Computed values

crystal	space group	case	experimental value	method	remark	result
Ag$_{3}$Au$_{2}$Pd$_{2}$	C2/m, #12	(1 1 0)-oriented surface, film 3.7 angstroms in thickness	-	hybrid DFT (HSE06)	doubtful	density of states within about 0.2 eV of the Fermi level 0.421 states/eV per atom
Ni$_{9}$Ta$_{2}$Y	R-3m, #166	neutral tantalum vacancy, relative to the pure elements, supercell of 36 atoms	-	DFT (r2SCAN)	-	formation energy 2.5 eV
Sc4PdGa3	P4/mmm	(110) surface, 7.0 Å film	-	HSE12	doubtful: the k-mesh, or the interpolation on it, may be too coarse	work function 3.9 eV
Bi$_{2}$SnZn	I-42d, #122	(1 1 0)-oriented surface, film 9.1 angstroms in thickness	-	optB86b-vdW	-	density of states within about 0.2 eV of the Fermi level 0.117 states/eV per atom
AlIn$_{3}$As$_{2}$Sb$_{2}$	R3m, #160	germanium atom occupying an indium lattice site (next to 1 As and 3 Sb), substituted fraction x = 1/12	-	DFT (r2SCAN)	doubtful	substitution energy 1.0 eV
dipalladium silicide (Pd$_{2}$Si)	P31m, #157	lithium atom occupying a silicon lattice site (site 2 of 2), substituted fraction x = 1/9	-	DFT (PBEsol)	-	lattice constant a 6.496 Å; lattice constant c 3.421 Å; mean distance from the doped site to its 9 nearest neighbours 2.651 Å; change in volume per atom 0.142 %
graphite (carbon)	P6$_{3}$/mmc, #194	-	a = 2.461, c = 6.697 Å (graphite)	rev-vdW-DF2	-	lattice constant a 2.466 Å; lattice constant c 6.615 Å
AuTa$_{4}$	Fmmm, #69	(0 1 0)-oriented surface, film 9.0 angstroms in thickness	-	DFT (r2SCAN)	-	density of states within about 0.2 eV of the Fermi level 0.801 states/eV per atom
Nb$_{2}$PdS$_{6}$	C2/m, #12	titanium atom occupying a niobium lattice site, substituted fraction x = 1/6	-	DFT (LDA)	doubtful: it includes the strain energy of another functional's geometry	substitution energy -0.1 eV
La8FeGa2	P-1	Ba substituting for La (next to 4 Ga and 10 La), 1 in 24	-	hybrid DFT (HSE06)	-	density of states within about 0.4 eV of the Fermi level 0.723 states/eV per atom
SnZnTi$_{2}$	P4/mmm, #123	aluminum atom occupying a tin lattice site, substituted fraction x = 1/8	-	hybrid DFT (HSE06)	-	substitution energy 0.0 eV
GaIn$_{3}$P$_{4}$	Pm, #6	mercury atom occupying a gallium lattice site, substituted fraction x = 1/4	In0.75Ga0.25P (P63mc): band gap = 1.6 eV (nanostructure, 10 K, photoluminescence assigned to band-to-band emission)	EV93	-	calculated widest gap near the Fermi level 1.205 eV; calculated gap between filled and empty levels 0.000 eV
GaY$_{2}$Te	R-3m, #166	(10-10)-oriented surface, film 9.3 angstroms in thickness	-	DFT (r2SCAN)	-	work function 3.2 eV
Co$_{2}$Fe$_{3}$Mn	Cmmm, #65	(1 0 0)-oriented surface, film 7.9 angstroms in thickness	-	DFT (r2SCAN)	-	net magnetic moment 2.6 μB/atom
IrBa$_{2}$O$_{4}$	P4/mmm, #123	-	IrBa2O4 (I4/mmm): band gap = 0.11 eV (film, 295 K, optical absorption edge), ordered moment = 0.34 μB (for Ir, muon spin rotation)	CAM-B3LYP	not the ground state	calculated widest gap near the Fermi level 4.897 eV; calculated gap between filled and empty levels 4.897 eV; largest spin moment on one atom 1.475 μB
Hf$_{2}$GeSb	P6$_{3}$/mmc, #194	neutral antimony on the germanium site, 32-atom simulation cell	-	HISS	-	density of states within about 0.4 eV of the Fermi level 0.354 states/eV per atom